First-principles data

With DFT-r2SCAN, we obtain for CsAg2CeCl6 (R3) (keeping the CsNa2CeCl6 lattice) a net magnetization of 0.1 μB per atom.
With GFN1-xTB (tight binding), we obtain for rock-salt indium nitride (Fm$\bar{3}$m, no. 225) (shear strain of +4.5% between the [110] and [001] directions) an E$_{strain}$ of 4.565 meV/atom and a stress in shear of 2.264 GPa.
Calculations on HfZrPt$_{2}$S$_{8}$ (C2/m, no. 12) with HSE06+D3(BJ) yield a theoretical band gap of 0.9 eV.
With DFT-PBEsol, we obtain for TaWAu$_{8}$ (Cmmm, no. 65) a density of states within about 0.2 eV of the Fermi energy of 0.442 states/eV per atom.
With HISS, we obtain for LaVO4 (C2/c) (on the lattice of LaNbO4) a theoretical E$_{g}$^dir of 5.286 eV.
With PET-OMAD-S (machine-learned potential), we obtain for TiAg$_{2}$ (P6/mmm, no. 191) a bulk modulus K of 119 GPa.
With mBEEF, we obtain for rutile-type ruthenium dioxide (uniaxial [100] strain of +1.5%) a density of states within about 0.2 eV of the Fermi energy of 0.487 states/eV per atom, an E$_{strain}$ of 0.806 meV/atom and an axial stress under uniaxial loading (tensile positive) of 1.833 GPa.
With PET-OMAD-S (machine-learned potential), we obtain for ordered CdSe$_{0.25}$Te$_{0.75}$ (I$\bar{4}$2m, no. 121) a formation energy of -0.4 eV/atom.
With r2SCAN-L, we obtain for CuIn$_{4}$ (Pm$\bar{3}$m, no. 221) (remark: doubtful) a density of states within about 0.2 eV of the Fermi energy of 0.388 states/eV per atom.
Calculations on K$_{2}$CaSn$_{2}$S$_{4}$ (C2/m, no. 12) (ε$_{biax}$ = +3.6% in the (100) plane, all other strains zero) with DFT-HSE06 yield a theoretical band gap of 1.6 eV.
Calculations on Cs$_{2}$HgClBr$_{3}$ (Immm, no. 71) (ε$_{biax}$ = +1% in the (100) plane, all other strains zero) with DFT (LDA) yield a theoretical band gap of 1.0 eV.
With HISS+SOC, we obtain for In$_{4}$As$_{2}$NP (Cm, no. 8) an atomic volume of 24 Å³/atom.
Calculations on Sn$_{2}$SiGeSe$_{8}$ (P$\bar{1}$, no. 2) with HSE06+D3(BJ) yield an atomic volume of 23 Å³/atom.
Calculations on AgBS2 (C2/c) (-3% biaxial strain in the (001) plane) with r2SCAN+D3(BJ) (remark: doubtful: it relaxed to a cell whose proportions differ from the given one's by over 8%; without LO-TO splitting) yield a highest phonon wavenumber at q = 0 (without LO–TO splitting) of 814 cm-1.
Calculations on CaPdO3 (P6322) with DFT-HSE06 (remark: doubtful) yield a reciprocal of the direction-averaged inverse hole effective mass of 3.279 m0.
Calculations on SiS2 (Pna21) (+1.5% biaxial strain in the (001) plane) with DFT-HSE06 yield an atomic volume of 23 Å³/atom. As measured, unstrained SiS2 (I-42d) has a volume of 21.34 Å³/atom (diffraction).
With DFT-PBEsol, we obtain for beryllium telluride (BeTe) (P4$_{2}$/mnm, no. 136) (at p = 1 GPa) a theoretical band gap of 1.8 eV. In the lab, BeTe (F-43m) at ambient pressure shows a band gap of 2.8 eV.
With r2SCAN+D3(BJ)-ATM, we obtain for MgBe$_{2}$ZnSe$_{2}$S$_{2}$ (P2, no. 3) a reciprocal of the direction-averaged inverse hole effective mass of 0.506 m0, a highest Γ-point phonon frequency of the simulation cell of 540.2 cm-1 and an enthalpy of mixing ΔH$_{mix}$ from the P$\bar{4}$2m end members MgBe$_{2}$ZnSe$_{4}$ and MgBe$_{2}$ZnS$_{4}$ of 10.24 meV/atom.
With DFT (LDA), we obtain for ZrTaSnS$_{6}$ (P3m1, no. 156) a theoretical band gap of 0.0 eV.
With DFT-PBEsol, we obtain for NbP2 (C2/m) (+3.6% uniaxial strain along [010], other dimensions held) a lowest optical phonon frequency at Γ (imaginary shown as negative) of 160.6 cm-1.
With HSE06+BSE, we obtain for KNaCs$_{2}$Se$_{2}$ (P4mm, no. 99) an optical transition energy (median) of 4.035 eV.
With SevenNet-0 (machine-learned potential), we obtain for yavapaiite-type BaGeP2O8 (C2/m) a formation energy of -2.4 eV/atom.
With DFT-PBEsol, we obtain for TaRuBi (F$\bar{4}$3m, no. 216) an effective mass of electrons of 0.20 m0.
With DFT-r2SCAN, we obtain for KBaV$_{2}$O$_{6}$ (Fm$\bar{3}$m, no. 225) (lattice fixed to that of KBaTa$_{2}$O$_{6}$) a theoretical band gap of 0.0 eV.
With BEEF-vdW, we obtain for OsIr$_{3}$ (Cmmm, no. 65) a density of states within about 0.2 eV of the Fermi energy of 0.910 states/eV per atom and an average v$_{F}$ of 6.259 10⁵ m/s.
Calculations on K$_{2}$MgGeSe$_{2}$S$_{2}$ (C2, no. 5) with DFT-r2SCAN yield an effective mass of electrons of 0.66 m0.
With rev-vdW-DF2, we obtain for La$_{3}$LuCo$_{4}$Si$_{4}$ (I4mm, no. 107) a density of states within about 0.4 eV of the Fermi energy of 0.645 states/eV per atom.
Calculations on InBiS$_{2}$ (C2/m, no. 12) (at p = 4 GPa) with DFT-PBEsol yield a density of states within about 0.4 eV of the Fermi energy of 0.127 states/eV per atom and a highest Γ-point phonon frequency of the simulation cell of 348.4 cm-1.
With DFT-HSE06, we obtain for monoclinic hafnium oxide a theoretical band gap of 5.7 eV. Measurements on it find a band gap of 5.7 eV (monoclinic).
With Stillinger-Weber (force field), we obtain for CdZn$_{3}$Hg$_{2}$S$_{5}$Se (Cm, no. 8) (biaxial ε$_{∥}$ = +1.2%, (001) plane) an atomic volume of 23 Å³/atom.
Calculations on AuIn (P4/nmm, no. 129) with r2SCAN+SOC yield an atomic volume of 22 Å³/atom.
With DFT-r2SCAN, we obtain for Ta$_{2}$MoAlN$_{2}$ (P4/nmm, no. 129) an electrical resistivity at 300 K of 25 μΩ cm.